Formula; Space group; System; Theory; Volume [Å³ per atom]; measured
rhombohedral Mn4Te3Se; R-3m; +1.5% uniaxial deformation along [0001]; MACE-MPA-0 (machine-learned potential); 23.3; -
trigonal InScYN3; P3m1; -; DFT-r2SCAN; 12.9; -
orthorhombic Ga2Mo2HfSc; Amm2; -1.5% uniaxial deformation along [010]; PET-OMAD-S (machine-learned potential); 17.0; -
InB2N3; P3m1; -; PET-MAD-S 1.6+D3(BJ) (machine-learned potential); 8.7; -
zinc-blende TaC; -; -; PET-OMAD-S (machine-learned potential); 13.8; TaC (Fm-3m): volume 11.04 Å³/atom (diffraction)
α-HGaO2; -; -; PET-OMAD-S+D3(BJ) (machine-learned potential); 8.0; volume 8.21 Å³/atom (303 K, diffraction)
tetragonal TiHf3S8; I-42m; -; DFT-PBE; 20.3; -
rhombohedral TiZrHf2O8; R3m; under 8 GPa; DFT-r2SCAN; 10.2; -